indium gallium aluminum arsenide (InGa2Al3As6) (space group P3m1, #156), +1.6% [11-20] uniaxial strain / PBEsol / computed band gap: 0.45 eV
LiMgPtPb (space group F-43m) / HSE06 / computed band gap: 0.00 eV
Sr-Li-Pt compound SrLi2Pt (space group Cmcm, #63) / SOGGA / computed band gap: 0.00 eV
anatase TiO2 (space group I41/amd), +0.75% shear strain between [001] and [110] / LDA / computed band gap: 2.11 eV; vs measured: unstrained TiO2 (I41/amd): band gap = 3.4 eV